chalcopyrite AgAlSe2 (I-42d) by HSE12s => calculated maximum gap around the Fermi energy 2.450 eV, calculated energy gap between occupied and unoccupied states 2.450 eV; vs expt.: band gap = 2.55 eV (chalcopyrite)
scheelite-type YVO4 by DD-RSH-CAM => calculated maximum gap around the Fermi energy 5.995 eV, calculated energy gap between occupied and unoccupied states 5.995 eV; vs expt.: YVO4 (zircon, I41/amd): band gap = 3.8 eV (single crystal, optical absorption and reflectance)